With PET-OMat-S (machine-learned potential), we obtain for Zn substituting for Fe in FeCoNi (P3m1) (1 in 9) a substitution energy E_sub of -0.1 eV.
With PBE, we obtain for MnP-type palladium monosilicide (No. 62) (remark: doubtful: it includes the strain energy of another functional's geometry) a heat of formation of -0.5 eV per atom. In experiments on it, the formation enthalpy is -54 kJ/mol, or -0.28 eV/atom.
Calculations on the (11-20) ordered Ga0.5Al0.5Sb surface (No. 156) (4.4 Å slab) with PET-OMat-S (machine-learned potential) yield a surface energy γ of 0.4 J/m^2.
With revPBE, we obtain for Ag3Cd (No. 194) (remark: doubtful) a density of states within about 0.2 eV of the Fermi energy of 0.244 states/eV per atom.
Calculations on a two-dimensional structure of ReAg2Cl6 (No. 148) (2 layers thick) with rev-vdW-DF2 yield a conduction band minimum below the vacuum level of 5.7 eV.
With LDA, we obtain for cubic perovskite strontium titanate a Voigt–Reuss–Hill shear modulus of 125.5 GPa, a Hill-averaged Young's modulus of 312.3 GPa, a second-order elastic constant C11 of 386.2 GPa, a second-order elastic constant C12 of 112.5 GPa and a second-order elastic constant C44 of 118.4 GPa. In the lab, it shows a shear modulus of 116.8 GPa, a Young's modulus of 267 GPa, a C11 of 316 GPa (cubic perovskite), a C12 of 102 GPa (single crystal) and a C44 of 125 GPa (cubic perovskite, resonant ultrasound spectroscopy).
Calculations on the (10-10) MoAl5 surface (No. 182) (8.5 Å slab) with r2SCAN yield a mean nearest-neighbor separation of 2.659 angstrom, a slab thickness between the outermost nuclei of 7.029 angstrom and a minimum interatomic distance of 2.596 angstrom.
Calculations on the (110) MnCrGe2 surface (No. 225) (4.1 Å slab) with PBE yield a vacuum work function of 4.8 eV.
Calculations on ScBi2AlO6 (No. 146) with WC yield a calculated bandgap energy of 2.9 eV.
With PBE, we obtain for the point defect Ba_Cs in hexagonal cesium magnesium chloride (No. 194) (1 of 6 replaced) a substitution energy E_sub of 1.8 eV.
With PBEsol, we obtain for the (010) ordered Ta0.5Nb0.5As0.5P0.5 surface (No. 44) (6.8 Å slab) a density of states within about 0.2 eV of the Fermi energy of 0.641 states/eV per atom.
Calculations on a (10-10)-cut slab of KSnAs (≈7 Å thick, As → Bi substitution at the outermost As sites) with WC yield a calculated bandgap energy of 0.0 eV.